First-principles data

According to PBE, FeTlO3 (No. 167) ((10-10) biaxial strain, ε = -2%) has an atomic volume of 11.1 Å^3/atom. When unstrained FeTlO3 (Pnma) is measured, the volume is 11.28 Å³/atom (diffraction).